NiCdF₅ (P1̄, no. 2) by r2SCAN+U => mass density 4.98 g/cm³, energy above the convex hull of competing phases 8 meV atom⁻¹
KV4O9 (P-4) by a learned potential, on a structure that the potential relaxed and DFT didn't => mean atomic volume of the structure optimised with a machine-learned potential and not with DFT 16.65 A^3/atom, formation energy from a machine-learning potential on its own relaxed structure without DFT relaxation -2.415 eV atom⁻¹, ML-potential decomposition energy (negative if stable, structure relaxed by the potential and not by DFT) 75 meV atom⁻¹
AgTlSe (P6₃/mmc, no. 194) by r2SCAN => volume 26 A^3/atom [experiment: AgTlSe (Pnma): volume = 25.11 Å³/atom (diffraction)]
ZnCu₂Mn (P4/mmm, no. 123) by r2SCAN => mass density 8.00 g/cm³, cohesive energy 3.19 eV atom⁻¹, DOS at E_F 0.31 per eV per atom
Os₃Ta (Pm3̄m, no. 221) by PBE => volume 15 A^3/atom
ScYSb (P4/nmm, no. 129) by PBE => volume 26 A^3/atom
Pd₂Ni₃SrSi₃ (Cmcm, no. 63), no spin by r2SCAN => formation enthalpy -0.6 eV atom⁻¹
InNa₂Sb (Fm3̄m, no. 225) by r2SCAN => formation enthalpy -0.3 eV atom⁻¹
AlGaMn (P4/mmm, no. 123) by r2SCAN => formation enthalpy -0.2 eV atom⁻¹
Ni₂CoLi₅Si₄ (P3̄m1, no. 164) by r2SCAN => formation enthalpy -0.3 eV atom⁻¹
Ni₂Li₃F₉ (P1, no. 1) by r2SCAN+U => formation enthalpy -2.4 eV atom⁻¹
TiO2 (Imma) by HSE06 => formation enthalpy -3.2 eV atom⁻¹ [experiment: TiO2 (phase not stated): formation enthalpy = -218 kcal/mol (291 K, crystalline)]